When vanadium pentasulfide (V₂S₅) [P2₁/m, no. 11] ([010] axis strained uniaxially by +0.5%) is calculated with r2SCAN+D3(BJ), the density of electronic states g(E) within roughly 0.4 eV on either side of the Fermi level is 0.179 states/eV per atom. When Ag2Zn3Ga3 [R32] is calculated with PET-OMat-S (machine-learned potential), the volume is 17 Å³/atom. When ZrHf₄N₄ [I4/m, no. 87] (-0.5% biaxial strain parallel to (001)) is calculated with DFT-PBEsol (remark: doubtful: the average over energy may be far from the value at the Fermi level itself, and can even change the other way), the density of electronic states g(E) within roughly 0.2 eV on either side of the Fermi level is 0.430 states/eV per atom. We ran DFT-r2SCAN on PdAgSn [P4/nmm] (on the lattice of PdNiSn) and found that its density of electronic states g(E) within roughly 0.2 eV on either side of the Fermi level is 0.371 states/eV per atom. When HgB2C8N8 [P-3m1] (at 1.5 GPa) is calculated with HSE06+D3, the electron effective mass m* is 1.18 m0. We ran DFT-PBEsol on In2Al6As6BiSb [Cm] (+3% shear strain between [100] and [010]) and found that its strain energy Es is 1.776 meV per atom and its shearing stress is 0.736 GPa. We ran WC on Co₄Mn₂SiGe [P4/mmm, no. 123] and found that its density of electronic states g(E) within roughly 0.2 eV on either side of the Fermi level is 0.312 states/eV per atom, its spin polarisation in the vicinity of the Fermi level is 97.46 % and its maximum atom-resolved spin moment is 2.972 μ_B. We ran DFT-PBEsol on Co₂NbTi₃ [P4/mmm, no. 123] and found that its min. optical phonon freq. at Γ (imag. as negative) is 100.6 cm^-1. We ran DFT-r2SCAN on Cd5MgSe4Te2 [P3m1] (+1.6% uniaxial strain along [11-20], other dimensions held) and found that its strain energy Es is 1.316 meV per atom and its uniaxial stress (tension positive) is 1.054 GPa. We ran DFT-HSE06 on HfBaP₂ [P4/nmm, no. 129] and found that its theoretical band gap is 0.0 eV. We ran PBEsol+DMFT on NiTiSrAs₂ [I4̄m2, no. 119] (fixed SrVNiAs₂ cell) and found that its largest paramagnetic-state d-shell local moment at long times is 0.085 μ_B, its maximum instantaneous local moment of a d shell is 1.625 μ_B and its quasiparticle mass enhancement 1/Z is 1.280. When MoWO₆ [P4/mmm, no. 123] (P = 7.5 GPa) is calculated with DFT (LDA), the theoretical band gap is 0.0 eV. When FeNi [P4₂/mmc, no. 131] (starting from the P42/mmc structure) is calculated with MS-B86bl, the density of electronic states g(E) within roughly 0.2 eV on either side of the Fermi level is 0.562 states/eV per atom, the spin polarisation in the vicinity of the Fermi level is -45.01 % and the maximum atom-resolved spin moment is 2.869 μ_B. When FeNi (alloy, Fm-3m) is measured, the ordered moment is 2.6 μB (for Fe, neutron diffuse scattering). When Ag2TlNbO4 [I-42m] is calculated with evGW@r2SCAN, the theoretical band gap is 3.8 eV. We ran DFT-r2SCAN on cubic LaCoO3 [Pm-3m] and found that its volume is 11 Å³/atom. Experimentally, it has a volume of 11.15 Å³/atom (diffraction). When YB [Cmcm, no. 63] is calculated with DFT-PBEsol, the bulk elastic modulus is 71 GPa.